How well do first-principles methods describe KSmP2S7 (P21/c)?

Volume
- calculated, DFT-r2SCAN: 24.81 Å³/atom
- experiment: 24.03 Å³/atom (diffraction)